Computed values

GaAlN2 (space group P3m1), P3m1 order with 17% unlike pairs by GW (G₀W₀@PBE) => calculated band gap 3.96 eV
S1 Se3 W2 (space group P3m1), +0.75% (0001) biaxial strain by GFN1-xTB (tight binding) => calculated band gap 1.41 eV
Cd2 S3 Se2 Zn3 (space group R3m), under uniaxial strain of -1.5% in the [0001] direction by LDA => calculated band gap 1.41 eV
Mo1 Re1 S8 W2 (space group Imm2), under uniaxial strain of -3.6% in the [100] direction by r2SCAN => calculated band gap 0.00 eV
Fe₂Si (diiron silicide) (space group P6₃/mmc) by revTPSS => calculated band gap 0.00 eV
Fe1 Li2 P2 Se6 (space group P312), in the unit cell of Li₂FeP₂S₆ by r2SCAN+rVV10 (remark: doubtful) => calculated band gap 1.12 eV
Se1 Te1 W1, 2D slab by HSE06 => calculated band gap 1.97 eV
Cd2 Te3 Zn1 (space group Cmc2₁), +2% (010) biaxial strain by PBE0@PBE => calculated band gap 2.09 eV
ZrSSe (space group P-3m1), on the lattice of SnSSe by HSE06@PBE => calculated band gap 1.47 eV [expt.: ZrSSe (P-3m1): band gap = 1.46 eV (single crystal, n-type, approximate)]
cubic perovskite potassium lead tribromide by GW (G₀W₀@PBE) => calculated band gap 2.47 eV
CoNiB2 (space group Amm2), +3% biaxial strain in the (001) plane by r2SCAN => calculated band gap 0.00 eV
TaSiC2 (space group P3m1), P3m1 order with 25% unlike pairs by TPSS => calculated band gap 0.00 eV
C1 Re2 Si1 Y1 (space group Cmcm), [001]–[010] shear strain: +4.5% by PBEsol => calculated band gap 0.00 eV
Hf2 N5 Zr3 (space group R3̄m), +1.5% (0001) biaxial strain by PBE => calculated band gap 0.00 eV
Ag1 La1 O2 (space group R3̄m) by HSE06@PBE (remark: doubtful: the step to a band edge, which was taken from another method's bands, may not hold here) => calculated band gap 4.26 eV
Mo1 Na2 O6 Si1 (space group R3), in the unit cell of Na₂TiMoO₆ by HSE06 => calculated band gap 2.68 eV
Al1 In4 P3 Sb2 (space group R3m) by SCAN => calculated band gap 0.00 eV
3R-tungsten disulfide (space group R3m), under an applied pressure of 3 GPa by GW (G₀W₀@PBE) => calculated band gap 1.09 eV [expt.: WS2 (3R, R3m) at ambient pressure: optical gap = 2.07 eV]
wurtzite boron nitride, under uniaxial strain of +1.2% in the [11̄00] direction by GW (G₀W₀@PBEsol) => calculated band gap 6.73 eV [expt.: unstrained BN (phase not stated): band gap = 6.4 eV (300 K, indirect)]
Ge1 Si3 (space group R3m) by PBEsol => calculated band gap 0.46 eV
Cd1 Ge1 Te4 Tl2 (space group I4̄2m) by PBE => calculated band gap 0.41 eV
Cs1 F3 Tl1 (space group Fm3̄m), -1.6% (110) biaxial strain by HSE06@PBE => calculated band gap 3.18 eV
KTaO₃ (potassium tantalate) (space group Pm3̄m) by BLYP => calculated band gap 2.09 eV [expt.: band gap = 3.5 eV (powder, diffuse reflectance)]
K₂Se (potassium selenide) (space group Fm3̄m), in the unit cell of K₂Te by r2SCAN => calculated band gap 2.12 eV